TiPd4AuZn2 [R-3m] by PBE => volume 15.4 Å³/atom
ZrTiSi₂ [Pmn2₁], -3% biaxial strain parallel to (001) by PET-OMAD-S (machine-learned potential) => volume 15.2 Å³/atom
InGaSeTe [P3̄m1] by r2SCAN+D3(BJ) => volume 29.9 Å³/atom
Sn₃C₂Ge [I4̄m2] by PET-OMAD-S (machine-learned potential) => volume 19.5 Å³/atom
ZnCdNi4O8 [F-43m], spins ferromagnetic by PBEsol => volume 10.2 Å³/atom
rock-salt ScSb [Fm-3m], +2% uniaxial strain along [001] by SevenNet-0 (machine-learned potential) => volume 26.1 Å³/atom [measured: unstrained ScSb (Fm-3m): volume 24.87 Å³/atom (diffraction)]
Hf₂ZrTiS₈ [I4̄2m] by PBEsol => volume 19.6 Å³/atom
In₂AlAs₃ [Imm2] by MACE-MPA-0 (machine-learned potential) => volume 27.4 Å³/atom
Mg₆SSe₅ [P3m1] by PET-OMat-S (machine-learned potential) => volume 26.3 Å³/atom
Fe₄Co₈ZnGe₃ [R3̄m] by PBE => volume 11.7 Å³/atom
TaAl [R3̄m] by PET-MAD-S 1.6 (machine-learned potential) => volume 17.0 Å³/atom
BaZr3 [Fm-3m] by MACE-MPA-0 (machine-learned potential) => volume 27.3 Å³/atom